| Formula | Space group | Case | Method | Remark | Calculated bandgap [eV] | lab value |
|---|---|---|---|---|---|---|
| trigonal Ga$_2$AlPSb$_2$ | P3m1 | +2% biaxial strain in the (10-10) plane, other dimensions held | r²SCAN | - | 0.00 | - |
| orthorhombic Cu$_2$HgSiSe$_2$S$_2$ | Fmm2 | - | HISS | - | 1.91 | - |
| tetragonal MgZnTe$_2$ | P-4m2 | - | DD-RSH-CAM | - | 2.76 | - |
| Ga2Al3P5 | R3m | at 4 GPa | rSCAN | - | 1.71 | - |
| orthorhombic Sc$_2$InGaN$_4$ | Cmmm | +1.2% biaxial strain in the (100) plane | LDA | - | 0.28 | - |
| Pb4STe3 | R-3m | - | HISS+SOC | doubtful: the k-points may have missed a band edge, or a crossing of bands | 0.27 | - |
| ScGaAlN3 | P3m1 | +1% uniaxial strain along [1-100] | HSE06 | - | 2.51 | - |
| tetragonal Ti$_5$W | P4/mmm | - | HISS | - | 0.00 | - |
| orthorhombic V$_2$O$_3$ | Immm | - | HSE06 | - | 0.00 | V2O3 (phase not stated): band gap = 0.6 eV (approximate, insulating phase below about 150 K) |
| cubic TaZr$_3$C$_4$ | Pm-3m | on the lattice of TaTi3C4 | HSE06 | - | 0.00 | - |
| rhombohedral GeTe | - | +2% uniaxial strain along [11-20] | r²SCAN | - | 0.46 | unstrained GeTe (R3m): optical gap = 0.5 eV |
| Si2CN4 | Aea2 | - | SCAN0 | - | 6.88 | - |
| cubic Sr$_3$CaO$_4$ | Pm-3m | - | WC | - | 3.24 | - |
| Zn6Te5S | Cm | -1% biaxial strain in the (001) plane | LDA | - | 1.07 | - |
| orthorhombic Ca$_2$Al$_2$In | Immm | - | HSEsol | - | 0.00 | - |
| Hg3SeTe2 | I-4m2 | - | PBE0 | - | 0.45 | - |
| trigonal LaScNi$_2$Sn$_2$ | P-3m1 | at 2 GPa | HSE06 | - | 0.00 | - |
| Al5As2Sb3 | I-4m2 | -1% biaxial strain in the (001) plane | PBEsol+D3 | - | 0.78 | - |
| cubic Nb$_2$CrRu | Fm-3m | - | N12-SX | - | 0.00 | - |
| monoclinic KAlTe$_2$ | C2 | on the lattice of KAlSe2 | HSE06 | - | 2.40 | - |
| SnSi7 | Amm2 | on the lattice of GeSi7 | LDA | - | 0.00 | - |
| cubic ZnLa$_3$O | Pm-3m | on the lattice of MgLa3O | r²SCAN | - | 0.00 | - |
| Mo3Ru | P4/mmm | on the lattice of Ta3Ru | HSE12s+SOC | - | 0.00 | unstrained Mo3Ru (phase not stated): band gap = 0 eV (a metal, no gap) |
| tetragonal K$_2$MgGeTe$_4$ | I-42m | on the lattice of K2MgSnTe4 | WC | - | 0.57 | - |
| tetragonal In$_2$Al$_2$AsSb$_3$ | P-4m2 | - | TM | - | 0.42 | - |
| trigonal CsPdO$_6$Br | P312 | - | GW (G0W0 from HSE06) | - | 4.01 | - |
| monoclinic Sn$_3$O$_4$ | P2$_1$/c | +1% uniaxial strain along [001] | HSE06 | - | 2.47 | Sn3O4 (P21/c): band gap = 2.46 eV (powder, nanostructure, UV-vis diffuse reflectance) |
| orthorhombic Fe$_6$Sn$_3$SiGe$_2$ | Immm | - | HSE06 | - | 0.00 | - |
| tetragonal HfGeSe$_4$ | I4$_1$/a | +2.4% uniaxial strain along [100], other dimensions held | HSE06 | - | 0.00 | - |
| orthorhombic YNi$_3$Ga$_2$ | Cmmm | - | HSE06 | - | 0.00 | - |
| monoclinic SrMgAg$_2$Si$_2$ | C2/m | - | HSE06 | - | 0.00 | - |
| monoclinic MoSSe | Cm | - | GW (G0W0 from HSE06) | - | 1.44 | MoSSe (P3m1): optical gap = 1.68 eV (film, 1 layer, photoluminescence) |